crystal	symmetry	experimental value	theory	B_0 [GPa]
BaFe2TeO6	Cmc21	-	r2SCAN	76
Ga2ZnCo5MoHf	C2/m, No. 12	-	r2SCAN	172
clinopyroxene MgGeO3	C2/c, No. 15	bulk modulus 131 GPa (high-clinoenstatite, elastic wave velocity)	r2SCAN	128
Li2AuBi	Pnma	-	r²SCAN+D4	39
Al2Ru3MnMo2	Pn-3m, No. 224	-	r2SCAN	225
Cs2Te	P63/mmc	-	r²SCAN+rVV10	11
GaBiO3	P21/m, No. 11	-	r2SCAN	87
In2Ni9V	P4/mmm, No. 123	-	r2SCAN	182
SnGe	C2/m, No. 12	-	r2SCAN	54
ReOsHf4Ba5KO18	P2/m, No. 10	-	r2SCAN	177
FePtSi2	Pmc21	-	PBEsol	212
AlCoMn	Cmcm, No. 63	-	r2SCAN	139
Ti3Mn3C	Fd-3m	-	r2SCAN	89
CaBr2F8	P4/mcc	-	r²SCAN+rVV10	20
AlV3N4	P63/mmc	-	r2SCAN	334
Fe5PdGa6	Immm	-	r2SCAN	139
Fe3Mn4Se8	P-3m1, No. 164	-	r2SCAN	69
Al9Pd3Sm	R32, No. 155	-	PBEsol	111
PtScAs	F-43m, No. 216	-	r2SCAN	130
Cu2ZnMnIn2O6	Pm	-	r²SCAN+U	125
TiThO4	I41/a, No. 88	-	r2SCAN	176
α-Mg3Bi2	P-3m1	bulk modulus 37 GPa (trigonal CaAl2Si2-type, 300 K, equation of state fit to powder XRD)	r²SCAN+rVV10	42
Ni2Pd3Cu3	P4mm	-	r2SCAN	181
GaPd6V	P4/mmm, No. 123	-	r2SCAN	181